Simulation summary

Formula	Space group	System	Functional	Remark	Volume [Å³ per atom]	observed
SrCrFeP2	I-4m2	-	MS-PBEl	-	17.7	-
AuCuFe2O4	P-6m2	-	PET-OMat-S (machine-learned potential)	-	12.3	-
GaAlO$_{3}$	Pnma, no. 62	-	GGA-PBEsol	-	8.9	-
Zr$_{3}$Ga$_{3}$Al$_{2}$	Pmmm, no. 47	+1.5% biaxial strain in the (100) plane	HSE	-	18.4	-
Hf$_{2}$NbCo$_{9}$	R$\bar{3}$m, no. 166	-	r²SCAN	-	12.3	-
LaRuSnSi	P2$_{1}$/m, no. 11	-	GGA-PBEsol	-	21.2	-
CuAlS$_{2}$	P6$_{3}$/mmc, no. 194	-	HSE	-	18.6	CuAlS2 (I-42d): volume 18.38 Å³/atom (diffraction)
Al$_{3}$MoRu$_{2}$	P4/mmm, no. 123	-	SevenNet-0 (machine-learned potential)	-	14.2	-
PuCl$_{3}$	P6$_{3}$/m, no. 176	-	SevenNet-0 (machine-learned potential)	-	25.5	volume 24.99 Å³/atom (diffraction)
SnC	P6$_{3}$mc, no. 186	+1.6% uniaxial strain along [11-20]	r²SCAN	-	16.2	-
CaLi4P2	Cmmm	-	LDA	-	16.7	-
Mn$_{14}$CrCo	P4/mmm, no. 123	at 16 GPa	r²SCAN	-	10.0	-
Ta2WB6	R-3m	+1% uniaxial strain along [11-20]	GGA-PBEsol	-	9.0	-
Ni$_{4}$CoAl$_{5}$	P4/mmm, no. 123	-	PET-OMat-S (machine-learned potential)	-	11.9	-
Cu2CoAl4	P4/mmm	-	HSE	-	13.7	-
Fe$_{5}$Si	P$\bar{6}$2m, no. 189	-	BLYP	doubtful	12.1	-